Simulation summary

LaLuO3 (space group Pnma) | HSE06 | calculated minimum direct energy gap 6.33 eV | calculated band gap with SOC 6.30 eV [measured: optical gap 5.6 eV (at an unstated temperature, on a single crystal)]
(102) NiAl2 surface (space group I4/mmm), no spin | r2SCAN | surface energy σ 1.78 J/m²